{"formula": "hexagonal Pd2Ge", "sg": "P-62m", "case": "biaxially strained by -1.5% in the (0001) plane", "observed": "unstrained Pd2Ge (Fe2P type, P-62m): a = 6.712, c = 3.408 Å, density = 10.69 g/cm³ (X-ray density)", "xc": "DFT-PBEsol", "cell length a [Å]": 6.602, "c [Å]": 3.501, "crystallographic density Dx [g/cm³]": 10.76, "mean distance to the closest neighbouring atom [Å]": 2.505, "shortest center-to-vertex distance in the Ge coordination polyhedron [Å]": 2.452, "d_max from Ge to its first coordination shell [Å]": 2.681}
{"formula": "rhombohedral Ge3C2", "sg": "R3m", "xc": "rev-vdW-DF2", "cell length a [Å]": 3.183, "c [Å]": 50.97, "crystallographic density Dx [g/cm³]": 5.391, "mean distance to the closest neighbouring atom [Å]": 1.990}
{"formula": "hexagonal CuSe", "observed": "a = 3.93, c = 17.22 Å (klockmannite), density = 6.128 g/cm³ (klockmannite, 298 K, X-ray cell volume)", "xc": "DFT-PBEsol", "cell length a [Å]": 3.960, "c [Å]": 17.19, "crystallographic density Dx [g/cm³]": 6.083, "mean distance to the closest neighbouring atom [Å]": 2.347, "minimum Cu–neighbor distance d_min [Å]": 2.286}
{"formula": "orthorhombic ScVSiGe", "sg": "Pmc2_1", "case": "biaxially strained by -1.6% in the (100) plane", "xc": "DFT-PBEsol", "cell length a [Å]": 3.748, "b-axis length [Å]": 4.985, "c [Å]": 6.561, "crystallographic density Dx [g/cm³]": 5.327, "mean distance to the closest neighbouring atom [Å]": 2.509, "shortest center-to-vertex distance in the Sc coordination polyhedron [Å]": 2.555}
{"formula": "orthorhombic Zn3PAs", "sg": "Cmme", "case": "4 GPa", "xc": "DFT (r2SCAN)", "cell length a [Å]": 7.872, "b-axis length [Å]": 8.104, "c [Å]": 5.678, "crystallographic density Dx [g/cm³]": 5.538, "mean distance to the closest neighbouring atom [Å]": 2.424, "shortest center-to-vertex distance in the P coordination polyhedron [Å]": 2.401}
{"formula": "Ge2As2Te5", "sg": "P-3m1", "case": "-1% uniaxial strain along [11-20]", "observed": "unstrained Ge2As2Te5 (trigonal, P-3m1): a = 4.084, c = 17.01 Å, density = 6.3 g/cm³ (X-ray density)", "xc": "rev-vdW-DF2", "cell length a [Å]": 4.148, "c [Å]": 16.71, "crystallographic density Dx [g/cm³]": 6.259, "mean distance to the closest neighbouring atom [Å]": 2.908, "shortest center-to-vertex distance in the Ge coordination polyhedron [Å]": 2.946, "d_max from Ge to its first coordination shell [Å]": 2.981}
{"formula": "monoclinic SnGe2SiO8", "sg": "C2/m", "case": "biaxially strained by +1% in the (001) plane", "xc": "DFT (r2SCAN)", "cell length a [Å]": 8.870, "b-axis length [Å]": 5.910, "c [Å]": 4.425, "crystallographic density Dx [g/cm³]": 6.015, "mean distance to the closest neighbouring atom [Å]": 1.848, "shortest center-to-vertex distance in the O coordination polyhedron [Å]": 1.781}
{"formula": "GeSi3O8", "sg": "Pmmm", "xc": "DFT-PBEsol", "cell length a [Å]": 2.734, "b-axis length [Å]": 6.004, "c [Å]": 6.033, "crystallographic density Dx [g/cm³]": 4.778, "mean distance to the closest neighbouring atom [Å]": 1.787}
{"formula": "orthorhombic Nb2CuAl", "sg": "Pmmm", "case": "biaxially strained by +2% in the (001) plane", "xc": "DFT (r2SCAN)", "cell length a [Å]": 2.891, "b-axis length [Å]": 4.090, "c [Å]": 5.440, "crystallographic density Dx [g/cm³]": 7.133, "mean distance to the closest neighbouring atom [Å]": 2.707, "shortest center-to-vertex distance in the Cu coordination polyhedron [Å]": 2.720}
{"formula": "tetragonal LaMn4Al8", "sg": "I4/mmm", "observed": "a = 9.02, c = 5.16 Å (ThMn12 type)", "xc": "DFT-PBEsol", "cell length a [Å]": 8.839, "c [Å]": 5.134, "crystallographic density Dx [g/cm³]": 4.756, "mean distance to the closest neighbouring atom [Å]": 2.634, "shortest center-to-vertex distance in the La coordination polyhedron [Å]": 3.015, "d_max from La to its first coordination shell [Å]": 3.379}
{"formula": "rhombohedral ordered Hf0.6Zr0.4O2", "sg": "R-3m", "case": "biaxially strained by +4.5% in the (10-10) plane", "xc": "DFT-PBEsol", "cell length a [Å]": 3.487, "c [Å]": 45.61, "crystallographic density Dx [g/cm³]": 8.741, "mean distance to the closest neighbouring atom [Å]": 2.124, "shortest center-to-vertex distance in the O coordination polyhedron [Å]": 2.117, "d_max from O to its first coordination shell [Å]": 2.288}
{"formula": "triclinic TiGeSi2N4O2", "sg": "P1", "xc": "DFT-PBEsol", "cell length a [Å]": 5.080, "b-axis length [Å]": 5.428, "c [Å]": 5.433, "crystallographic density Dx [g/cm³]": 3.309, "mean distance to the closest neighbouring atom [Å]": 1.717, "shortest center-to-vertex distance in the O coordination polyhedron [Å]": 1.643}
{"formula": "monoclinic HfZrTi2O8", "sg": "Pm", "case": "biaxially strained by +2% in the (001) plane", "xc": "DFT-PBE", "cell length a [Å]": 4.841, "b-axis length [Å]": 3.192, "c [Å]": 9.293, "crystallographic density Dx [g/cm³]": 5.705, "mean distance to the closest neighbouring atom [Å]": 2.002, "shortest center-to-vertex distance in the O coordination polyhedron [Å]": 1.909}
{"formula": "CaPtF6", "sg": "R-3", "observed": "a = 5.24, c = 14.78 Å (diffraction)", "xc": "DFT-PBE", "remark": "doubtful", "cell length a [Å]": 5.542}
{"formula": "orthorhombic Ti2NbVN4", "sg": "Pmmm", "xc": "DFT (r2SCAN)", "cell length a [Å]": 3.001, "b-axis length [Å]": 4.269, "c [Å]": 6.022, "crystallographic density Dx [g/cm³]": 6.362, "mean distance to the closest neighbouring atom [Å]": 2.095, "shortest center-to-vertex distance in the N coordination polyhedron [Å]": 2.076}
{"formula": "CoNi4Cu5", "sg": "P-6m2", "xc": "DFT-PBEsol", "cell length a [Å]": 2.466, "c [Å]": 20.55, "crystallographic density Dx [g/cm³]": 9.384, "mean distance to the closest neighbouring atom [Å]": 2.466, "shortest center-to-vertex distance in the Co coordination polyhedron [Å]": 2.466, "d_max from Co to its first coordination shell [Å]": 2.517}
{"formula": "trigonal NbSn2S3Se3", "sg": "P3m1", "xc": "PBE+D3(BJ)", "cell length a [Å]": 3.623, "c [Å]": 17.64, "crystallographic density Dx [g/cm³]": 5.494, "mean distance to the closest neighbouring atom [Å]": 2.602, "shortest center-to-vertex distance in the Sn coordination polyhedron [Å]": 2.571, "d_max from Sn to its first coordination shell [Å]": 2.666}
{"formula": "orthorhombic ScAlTe2H2", "sg": "Pmm2", "xc": "DFT-PBEsol", "cell length a [Å]": 3.404, "b-axis length [Å]": 3.932, "c [Å]": 7.521, "crystallographic density Dx [g/cm³]": 5.430, "mean distance to the closest neighbouring atom [Å]": 2.226, "shortest center-to-vertex distance in the H coordination polyhedron [Å]": 1.821}
{"formula": "MnS", "sg": "R-3m", "case": "+1.6% biaxial strain in the (0001) plane", "observed": "unstrained MnS (α, cubic, Fm-3m): density = 4 g/cm³ (298 K)", "xc": "DFT-PBEsol", "cell length a [Å]": 3.630, "c [Å]": 8.530, "crystallographic density Dx [g/cm³]": 4.454, "mean distance to the closest neighbouring atom [Å]": 2.532, "shortest center-to-vertex distance in the Mn coordination polyhedron [Å]": 2.532, "d_max from Mn to its first coordination shell [Å]": 2.532}
{"formula": "trigonal In2AlSb3", "sg": "P3m1", "xc": "DFT-PBEsol", "cell length a [Å]": 4.522, "c [Å]": 11.09, "crystallographic density Dx [g/cm³]": 5.261, "mean distance to the closest neighbouring atom [Å]": 2.739}
{"formula": "GeSnO4", "sg": "Cmmm", "xc": "DFT-PBE", "cell length a [Å]": 6.524, "b-axis length [Å]": 6.637, "c [Å]": 3.077, "crystallographic density Dx [g/cm³]": 6.365, "mean distance to the closest neighbouring atom [Å]": 1.952}
{"formula": "orthorhombic Ti4CN3", "sg": "Cmmm", "case": "biaxially strained by +1% in the (001) plane", "xc": "DFT (r2SCAN)", "cell length a [Å]": 6.094, "b-axis length [Å]": 8.611, "c [Å]": 2.994, "crystallographic density Dx [g/cm³]": 5.190, "mean distance to the closest neighbouring atom [Å]": 2.130, "shortest center-to-vertex distance in the Ti coordination polyhedron [Å]": 2.123}
{"formula": "RbGeI3", "sg": "Pm-3m", "case": "at 0.5 GPa", "observed": "RbGeI3 (Pm-3m) at ambient pressure: a = 5.994 Å (diffraction)", "xc": "DFT-PBE", "cell length a [Å]": 5.933, "crystallographic density Dx [g/cm³]": 4.285, "mean distance to the closest neighbouring atom [Å]": 3.212, "shortest center-to-vertex distance in the Ge coordination polyhedron [Å]": 2.966, "d_max from Ge to its first coordination shell [Å]": 2.966, "relative volume variation [%]": -2.549}
{"formula": "rhombohedral LaBiFe2O6", "sg": "R32", "case": "magnetic ordering: ferromagnetic", "xc": "DFT-PBEsol", "cell length a [Å]": 5.455, "c [Å]": 13.00, "crystallographic density Dx [g/cm³]": 8.265, "mean distance to the closest neighbouring atom [Å]": 2.029}